Calculated properties

- Cu2MgSnS4 (space group Pm), no spin: r²SCAN shear modulus of elasticity 28 GPa, Young's modulus of elasticity 75 GPa
- Be₄CrFe (space group P3̄m1): HSE calculated band gap E_g 0.00 eV
- monoclinic O₃Y₂: r²SCAN shear modulus of elasticity 69 GPa, Young's modulus of elasticity 181 GPa; vs measured: O3Y2 (Ia-3): shear modulus 67 GPa, Young's modulus 170 GPa (ceramic)
- AsOsReS₃ (space group P2₁): r2SCAN+rVV10 mass density 9.43 g/cm³, decomposition energy (negative if stable) 99 meV/atom, cohesive energy per atom 5.28 eV atom⁻¹
- BrC₃N (space group P2₁/m): HSE calculated E_g^dir 4.74 eV
- B2 BeNi, non-spin-polarized: r²SCAN shear modulus of elasticity 71 GPa, Young's modulus of elasticity 190 GPa; vs measured: BeNi (Pm-3m): Young's modulus 186 GPa
- Cl₄CsMo (space group Amm2): r2SCAN+U volume 32.7 Å³ per atom
- CsMn2Sb2 (space group Pmmn): r²SCAN volume 32.2 Å³ per atom
- GaRhI6 (space group F222): r2SCAN+D4 formation energy from the elements -0.40 eV atom⁻¹
- Br₄K₂Pd (space group P4/mmm): r2SCAN+rVV10 mass density 3.67 g/cm³, cohesive energy per atom 3.07 eV atom⁻¹; vs measured: density 3.559 g/cm³
- Be₄FeNi₃ (space group Im3̄m): r²SCAN mass density 6.33 g/cm³, decomposition energy (negative if stable) 75 meV/atom, cohesive energy per atom 4.54 eV atom⁻¹, electronic density of states at the Fermi level N(E_F) 0.25 per eV per atom
- fergusonite NbO₄Y (space group C2/c): r²SCAN formation energy from the elements -3.46 eV atom⁻¹